Computed values

## InMoO3 (P2_1/c)
r2SCAN meta-GGA results
V/N: 14.1 Å³/atom

## O7W2Zr (P2_1/c)
r²SCAN+rVV10 results
V/N: 11.5 Å³/atom

## Bi2SnTe5 (C2)
r²SCAN+rVV10 results
V/N: 34.1 Å³/atom

## TlVO3 (Pm-3m)
r2SCAN meta-GGA results
V/N: 11.4 Å³/atom

## SrC2 (Cmcm)
r2SCAN meta-GGA results
V/N: 15.1 Å³/atom
lab value: SrC2 (I4/mmm): volume 19.09 Å³/atom (diffraction)

## HfMg4N4 (P-1)
r2SCAN meta-GGA results
V/N: 12.3 Å³/atom

## Si4C2ON2 (Pnma)
r2SCAN meta-GGA results
V/N: 11.2 Å³/atom

## F8InNb (P2_12_12)
r²SCAN+rVV10 results
V/N: 13.7 Å³/atom